Experimentally, GeSe (Pnma) has a band gap of 1.26 eV (nanostructure, 4 layers, diffuse reflectance). With DFT-PBE, we obtain for a sheet of α-GeSe (Pnma) (5 layers) a calculated band gap of 0.79 eV.
Experimentally, bulk KCl (Fm-3m) has a band gap of 8.4 eV (direct). With AM05, we obtain for the (001) surface of rock-salt KCl (Fm-3m) (18.7 Å film) (remark: doubtful) a calculated band gap of 3.89 eV.
Calculations on a thin (0001)-oriented layer of WSi2 (tungsten silicide) (about 9 Å thick) with HSE06+D3(BJ)-ATM yield a calculated band gap of 0.00 eV.
Calculations on ordered Ga0.5Al0.5 (Aem2, No. 39) with DFT (LDA) yield a calculated band gap of 0.00 eV.
With HSE06@PBE, we obtain for LiBeAs(1 0 0) (P4/nmm, No. 129) (9.4 Å film) a calculated band gap of 1.72 eV.
Calculations on a nanosheet of ordered Ta0.5Nb0.5SSe (Cm, No. 8) (2 layers) with DFT-PBEsol yield a calculated band gap of 0.00 eV.
Calculations on YScAlN3(11-20) (P3m1, No. 156) (6.4 Å film) with DFT-PBEsol yield a calculated band gap of 1.35 eV.
With DFT-PBE, we obtain for a nanosheet of GaSe (gallium monoselenide) a calculated band gap of 1.91 eV.
When InSe (P-6m2) is measured, the optical gap is 1.9 eV (film, 2 layers, 300 K, photoluminescence). With HSEsol, we obtain for a sheet of ε-InSe (P-6m2) (1 layer) a calculated band gap of 2.43 eV.
Calculations on δ-tungsten mononitride(11-20) (P-6m2, No. 187) (8.6 Å film) with DFT (LDA) yield a calculated band gap of 0.00 eV.
With HSE06@PBE, we obtain for Bi3SbTe6 (Pm, No. 6) a calculated band gap of 0.44 eV.
Calculations on InAlO3 (R3c, No. 161) with hybrid DFT (HSE06) yield a calculated band gap of 3.88 eV.
Calculations on a nanosheet of InBr3 (indium tribromide) (C2/m, No. 12) (2 layers) with HSE06@PBE yield a calculated band gap of 3.81 eV.
Calculations on HfSnO4(1 0 0) (Cmmm, No. 65) (6.8 Å film) with HSE06@PBE yield a calculated band gap of 3.43 eV.
Measurements on bulk Te (P3121) find a band gap of 0.33 eV (298 K). With hybrid DFT (HSE06), we obtain for t-tellurium(0001) (6.0 Å film) a calculated band gap of 0.73 eV.
Calculations on the (11-20) surface of HfSiC2 (P3m1) (8.3 Å film) with HSE03 yield a calculated band gap of 1.17 eV.